Simulation summary

Q: What does r2SCAN give for cubic magnesium cobalt sulfide MgCo2S4 (No. 227)?
A: The calculated largest eigenvalue gap in the neighborhood of the Fermi level is 1.151 eV and the calculated electronic gap between occupied and empty levels is 1.151 eV.

Q: What does PBEsol give for rock-salt PbTe?
A: The calculated largest eigenvalue gap in the neighborhood of the Fermi level is 0.647 eV and the calculated electronic gap between occupied and empty levels is 0.647 eV.
Experiment gives PbTe (Fm-3m) a band gap of 0.29 eV (NaCl type, at L).

Task: estimate the r2SCAN result for the neutral point defect H(i) in M'-type O4TaY (24-atom cell).
Answer: calculated largest eigenvalue gap in the neighborhood of the Fermi level 3.777 eV and calculated electronic gap between occupied and empty levels 0.638 eV
In experiments on undoped O4TaY (P2/c), the band gap is 5.1 eV (powder, absorption edge and luminescence excitation).

Q: What does HSE06 give for Cu substituting for Zn in ZnN2H4Se (P21) (1 in 4)?
A: The calculated largest eigenvalue gap in the neighborhood of the Fermi level is 2.884 eV and the calculated electronic gap between occupied and empty levels is 0.000 eV.

Task: estimate the PBE result for the neutral point defect H(i) in monoclinic ordered Hf0.5Zr0.5O2 (No. 11) (24-atom cell).
Answer: calculated largest eigenvalue gap in the neighborhood of the Fermi level 3.912 eV and calculated electronic gap between occupied and empty levels 0.000 eV

Task: estimate the HSEsol result for a two-dimensional crystal of InSb3Te6.
Answer: calculated largest eigenvalue gap in the neighborhood of the Fermi level 0.567 eV and calculated electronic gap between occupied and empty levels 0.567 eV

Q: What does r2SCAN give for the neutral point defect V(O) (next to 1 Ga) in monoclinic scandium gallium aluminum oxide ScGa2AlO6 (No. 8) (30-atom cell)?
A: The calculated largest eigenvalue gap in the neighborhood of the Fermi level is 2.667 eV and the calculated electronic gap between occupied and empty levels is 2.667 eV.

Task: estimate the PBE result for a neutral Al-on-Y antisite in LaYAl2O6 (R32) (40-atom cell).
Answer: calculated largest eigenvalue gap in the neighborhood of the Fermi level 4.277 eV and calculated electronic gap between occupied and empty levels 4.277 eV

Q: What does PBE give for the neutral point defect H(i) in tetragonal HfO8Si2Zr (No. 119) (36-atom cell) (remark: doubtful: the moment doesn't fit the electron count, so bands are partly filled on this k-mesh)?
A: The calculated largest eigenvalue gap in the neighborhood of the Fermi level is 4.779 eV and the calculated electronic gap between occupied and empty levels is 0.000 eV.

Q: What does HSE06 give for Mn substituting for Zn in CdZnSSe (Pmm2) (under +0.75% of biaxial strain in the (100) plane ({100} on the underlying tetragonal axes), 1 in 8)?
A: The calculated largest eigenvalue gap in the neighborhood of the Fermi level is 1.927 eV, the calculated electronic gap between occupied and empty levels is 1.927 eV, the total spin moment ms of the cell is 5 μB and the maximum local spin moment is 4.259 μB.
As measured, Cd0.5Zn0.5S0.5Se0.5 (wurtzite, P63mc) has a band gap of 2.45 eV (film, 300 K, optical transmission).

Task: estimate the HSE06 result for the neutral point defect V(O) (site 1 of 3) in orthorhombic Ba2In2O5 (36-atom cell).
Answer: calculated largest eigenvalue gap in the neighborhood of the Fermi level 2.559 eV and calculated electronic gap between occupied and empty levels 2.559 eV
Measurements on Ba2In2O5 (Ima2) find an optical gap of 2.94 eV (at an unstated temperature, by diffuse reflectance spectroscopy, on a polycrystal).

Q: What does HSE06@PBE give for N substituting for O in MgZnO2 (P-4m2) (1 in 16) (remark: doubtful)?
A: The calculated largest eigenvalue gap in the neighborhood of the Fermi level is 1.905 eV.
Experimentally, MgZnO2 (alloy, P63mc) has a band gap of 4.5 eV (film).

Task: estimate the HSE06@PBE result for stishovite (O2Si) (No. 136).
Answer: calculated largest eigenvalue gap in the neighborhood of the Fermi level 7.540 eV and calculated electronic gap between occupied and empty levels 7.540 eV
Measurements on it find an optical gap of 8.75 eV (single crystal, 290 K, optical absorption threshold).

Task: estimate the r2SCAN result for the neutral point defect V(S) (site 1 of 4) in rhombohedral MgS4SeZn4 (No. 160) (30-atom cell).
Answer: calculated largest eigenvalue gap in the neighborhood of the Fermi level 1.960 eV and calculated electronic gap between occupied and empty levels 1.960 eV

Q: What does HSE06@PBE give for the neutral point defect V(Se) (site 1 of 2) in trigonal SSe2TeW2 (No. 156) (24-atom cell)?
A: The calculated largest eigenvalue gap in the neighborhood of the Fermi level is 0.884 eV and the calculated electronic gap between occupied and empty levels is 0.884 eV.

Q: What does LDA give for tetragonal C8Si5Zr3 (No. 81)?
A: The calculated largest eigenvalue gap in the neighborhood of the Fermi level is 0.295 eV and the calculated electronic gap between occupied and empty levels is 0.295 eV.

Task: estimate the LDA result for triclinic Al2GaInN6Y2 (No. 1).
Answer: calculated largest eigenvalue gap in the neighborhood of the Fermi level 2.261 eV and calculated electronic gap between occupied and empty levels 2.261 eV

Task: estimate the LDA result for a neutral Si-on-Ge antisite (site 2 of 4) in Ge4Si (C2/m) (30-atom cell).
Answer: calculated largest eigenvalue gap in the neighborhood of the Fermi level 0.408 eV and calculated electronic gap between occupied and empty levels 0.408 eV
When undoped Ge0.8Si0.2 (diamond, random alloy, Fd-3m) is measured, the band gap is 0.85 eV (300 K).

Q: What does HSE06 give for the point defect Ga(Si) in willemite-II N4Si3 (No. 220) (1 in 12) (remark: doubtful: the run may have ended in a false, metastable or unconverged electronic or spin state)?
A: The calculated largest eigenvalue gap in the neighborhood of the Fermi level is 5.143 eV, the calculated electronic gap between occupied and empty levels is 0.000 eV, the total spin moment ms of the cell is 0.236 μB and the maximum local spin moment is 0.020 μB.
Experiment gives undoped N4Si3 (amorphous) a band gap of 5.0 eV (298 K).

Q: What does HSE06@PBE give for the point defect As(Zn) in tetragonal Mg2SSe2Zn (No. 119) (20% As)?
A: The calculated largest eigenvalue gap in the neighborhood of the Fermi level is 1.298 eV, the calculated electronic gap between occupied and empty levels is 0.952 eV, the total spin moment ms of the cell is 1 μB and the maximum local spin moment is 0.221 μB.

Task: estimate the r2SCAN result for the point defect Pb(Sc) in monoclinic B3O6Sc (No. 5) (1 in 4).
Answer: calculated largest eigenvalue gap in the neighborhood of the Fermi level 3.118 eV and calculated electronic gap between occupied and empty levels 0.456 eV

Task: estimate the HSE06@PBE result for cubic platinum tin sulfide PtSnS (No. 198).
Answer: calculated largest eigenvalue gap in the neighborhood of the Fermi level 1.116 eV and calculated electronic gap between occupied and empty levels 1.116 eV

Task: estimate the HSEsol result for trigonal aluminum antimonide AlSb (No. 156) (under +1% of biaxial strain in the (0001) plane).
Answer: calculated largest eigenvalue gap in the neighborhood of the Fermi level 1.461 eV and calculated electronic gap between occupied and empty levels 1.461 eV
Experimentally, unstrained AlSb (phase not stated) has a band gap of 1.6 eV (indirect, conduction minimum near X).

Task: estimate the r²SCAN+rVV10 result for the point defect S(Br) in rock-salt BrNa (No. 225) (1 in 16).
Answer: calculated largest eigenvalue gap in the neighborhood of the Fermi level 4.015 eV and calculated electronic gap between occupied and empty levels 0.000 eV
In the lab, undoped BrNa (Fm-3m) shows a band gap of 7.1 eV.